Calculated properties

rhombohedral tungsten disulphide; SevenNet-l3i5+D3(BJ) (machine-learned potential); volume per atom: 17.3 Å³ per atom; vs expt.: volume = 17.74 Å³/atom (diffraction)
tetragonal zirconium orthogermanate (ZrGeO4) (P-4m2), in the ZrTiO4 lattice; DFT-PBE; average nearest-neighbor distance ⟨d_NN⟩: 1.978 angstrom; average nearest-neighbor distance at the 4-coordinate Ge site: 1.954 angstrom
Mo4SSe5Te2 (P3m1), +1.6% biaxial strain in the (0001) plane; PET-OMat-S+D3(BJ) (machine-learned potential); volume per atom: 20.9 Å³ per atom
orthorhombic Ga3InN4 (Amm2); revTPSS; hole effective mass (harmonic mean over directions): 0.229 m₀
Pd5NiGe3 (Amm2), -0.8% biaxial strain in the (001) plane; DFT-PBEsol; DOS within ~0.2 eV of E_F: 0.234 states/eV per atom; ΔE vs. the undeformed cell: 1.064 meV/atom; average in-plane stress (tensile positive): -1.459 GPa
cubic Ba2PSbS6 (Fm-3m); PW91; DOS within ~0.2 eV of E_F: 0.452 states/eV per atom
Al2B3N5 (Cm), -4.5% biaxial strain in the (001) plane; DFT-HSE06; calculated E_g^dir: 4.123 eV
Sn3S4Se2 (Cm); SevenNet-0 (machine-learned potential) (remark: doubtful: it includes the strain energy of another functional's geometry); energy relative to the C2/m ordering with 39% unlike pairs: 7.037 meV/atom
Pt2SSe3 (P2/m), -1.5% uniaxial strain along [010]; PBE+D3(BJ); unit cell dimension a: 6.478 angstrom; lattice parameter b: 3.664 angstrom; cell length c: 9.667 angstrom; density: 9.540 g/cm^3; average nearest-neighbor distance ⟨d_NN⟩: 2.462 angstrom; d_min(S–first shell): 2.416 angstrom
monoclinic MgCdAs2O7 (C2); DFT-PBEsol; effective mass of electrons: 0.33 m₀
orthorhombic Ta4RuAl11 (C222); DFT (LDA); DOS within ~0.4 eV of E_F: 0.411 states/eV per atom
orthorhombic PdNi6AgIn4 (Pmm2), +0.75% isotropic strain within the (001) plane; DFT-PBE; longest In–X distance (X = first-shell neighbor): 3.058 angstrom; (001) out-of-plane strain: -0.652 %
tetragonal CuSnO2 (P4mm); DFT (LDA); DOS within ~0.2 eV of E_F: 0.483 states/eV per atom; Fermi-surface average of v_F: 3.014 10⁵ m/s
monoclinic CoTi2P2Cl2 (Cm); DFT-PBE; volume per atom: 18.8 Å³ per atom
MgO (Fm-3m); GW (G₀W₀@PBE); calculated energy band gap: 6.90 eV; vs expt.: band gap = 7.8 eV (rock-salt, approximate)
orthorhombic PbNi2O3 (Cmmm), at a pressure of 6 GPa; TPSS; DOS within ~0.2 eV of E_F: 0.505 states/eV per atom; spin polarisation in the vicinity of the Fermi level: -43.05 %; largest single-site spin moment (m_max): 0.477 μB
trigonal Co3Pd (P-3m1), +1.5% uniaxial deformation along [0001]; DFT-PBEsol (remark: doubtful); DOS within ~0.4 eV of E_F: 1.052 states/eV per atom; spin polarisation in the vicinity of the Fermi level: -59.22 %
rhombohedral SnGe3Si12 (R3m), +1.5% isotropic strain within the (0001) plane; PET-MAD-S 1.6 (machine-learned potential); ΔE vs. the undeformed cell: 5.252 meV/atom; average in-plane stress (tensile positive): 2.563 GPa
PdAu4Cu3Sn4 (C2/m), at 6 GPa; PET-OMat-S (machine-learned potential); volume per atom: 17.9 Å³ per atom
rock-salt strontia (Fm-3m); DFT-PBEsol; direction-averaged optical dielectric constant: 3.886; vs expt.: electronic permittivity = 3.3 (from n squared)
monoclinic SnSiO4 (Cc); DFT-PBEsol (remark: doubtful); hole effective mass (harmonic mean over directions): 3.899 m₀
CoTe (P63/mmc); DFT-r2SCAN; DOS within ~0.4 eV of E_F: 0.762 states/eV per atom
tetragonal MnCoNi6 (P4/mmm); DFT-PBE; volume per atom: 11.2 Å³ per atom
SrAg4AsBi (R3m); SCAN; DOS within ~0.2 eV of E_F: 0.159 states/eV per atom